Simulation summary

Compound, Space group, System, Theory, Remark, Result, expt.
BeCs2Si, "Cmcm, no. 63", -, HSE06, -, average electron effective mass 0.55 m₀, -
AlAsN5P5, "P-6m2, no. 187", -, vdW-DF-C09, -, DOS within ~0.4 eV of E_F 0.447 states/eV per atom, -
YNiAl3, Pnma, "+1.5% uniaxial strain along [010], other dimensions held", LDA, -, DOS within ~0.4 eV of E_F 0.455 states/eV per atom, -
AlNbW2, "P4/mmm, no. 123", P4/mmm atomic arrangement with 33% mixed pairs, PET-OMat-S (machine-learned potential), -, mean atomic volume 16.5 Å^3/atom, -
BiPSr2Zn, "Cmc2_1, no. 36", under an applied pressure of 4 GPa, r²SCAN, -, lattice parameter along the a axis 4.361 Å; cell length b 15.88 Å; unit cell dimension c 7.756 Å; density ρ 5.942 g/cm^3; ⟨d_NN⟩ 2.742 Å, -
Pb2CSn, Ama2, -, r²SCAN, -, mean atomic volume 26.2 Å^3/atom, -
Cu5InZn4, "P4/mmm, no. 123", "uniaxially strained by +1.6% along [110], zero transverse strain", r2SCAN+SOC, -, DOS within ~0.2 eV of E_F 0.224 states/eV per atom, -
Ag2BiIn5Ni2, "P3m1, no. 156", "biaxial ε_∥ = -3%, (0001) plane", r²SCAN, -, lattice parameter along the a axis 4.400 Å; unit cell dimension c 12.50 Å; density ρ 8.844 g/cm^3; ⟨d_NN⟩ 2.723 Å; shortest In nearest-neighbour distance 2.556 Å; longest In–X distance (X = first-shell neighbor) 3.508 Å, -
orthorhombic silicon disulfide, -, "ε_[001] = -1%, uniaxial", MACE-MPA-0+D3(BJ) (machine-learned potential), -, mean atomic volume 24.0 Å^3/atom, unstrained SiS2 (Ibam): volume = 24.96 Å³/atom (diffraction)
Dy2S2Te, "I4/mmm, no. 139", -, PBEsol, -, "density ρ 6.744 g/cm^3; ⟨d_NN⟩ 2.832 Å; lattice parameter along the a axis 4.330 Å; unit cell dimension c 13.57 Å; ⟨d_NN⟩ (Dy site, 4-fold coordination) 2.642 Å", -
InB3Al4N8, R3m, -, PET-OMat-S (machine-learned potential), -, minimum optical phonon frequency ω_min at the Γ point (imaginary modes negative) 56.51 cm^-1, -
CSe2, P-3m1, -, LAK, doubtful: it includes the strain energy of another functional's geometry, energy relative to the Pnma phase 1049 meV atom⁻¹, -
Co4Ga2ScTa, "P-6m2, no. 187", -, MACE-MPA-0 (machine-learned potential), -, enthalpy of formation -0.30 eV per atom, -
As2CuU, "P4/nmm, no. 129", "+1.5% biaxial strain in (001), no Poisson relaxation", PBEsol, -, DOS within ~0.2 eV of E_F 1.720 states/eV per atom; electron spin polarization in an energy window around E_F 82.56 %; total energy per atom referenced to zero strain 6.875 meV atom⁻¹; mean in-plane stress (negative in compression) 3.850 GPa, -
Ba2IKO6, "R-3, no. 148", "ε_[11-20] = +0.8%, uniaxial", r²SCAN, -, average electron effective mass 0.62 m₀, -
AsC2Cl4N3, "Cmcm, no. 63", -, TASK, -, average electron effective mass 1.71 m₀, -
PdPtSb4, "P4/mmm, no. 123", -, r²SCAN, -, mean atomic volume 23.9 Å^3/atom, -
Al3As3BiIn, "Amm2, no. 38", -, HSE06, -, average electron effective mass 0.09 m₀, -
scandium oxyfluoride (ScOF), "Pmmn, no. 59", -, r2SCAN+D3(BJ), doubtful, average electron effective mass 1.90 m₀, -
HgSb2SeSCl2, Cm, +1% biaxial strain in the (100) plane, HSE06, -, calculated E_g (direct) 1.960 eV, -
Al2IrNi3Pt6, "P3m1, no. 156", -, BEEF-vdW, -, enthalpy of formation -0.24 eV per atom, -
AsSe2, "R-3m, no. 166", -, vdW-DF-cx, doubtful: it includes the strain energy of another functional's geometry, enthalpy of formation -0.02 eV per atom, -
CoFeNi10Pd4, "C2/m, no. 12", "ε_[010] = +1%, uniaxial", HSE06, -, magnetic moment per atom 0.91 μB/atom, -
AlCrPt6, "P4/mmm, no. 123", with the lattice vectors of CrPt6In, r²SCAN, -, magnetic moment per atom 0.38 μB/atom, -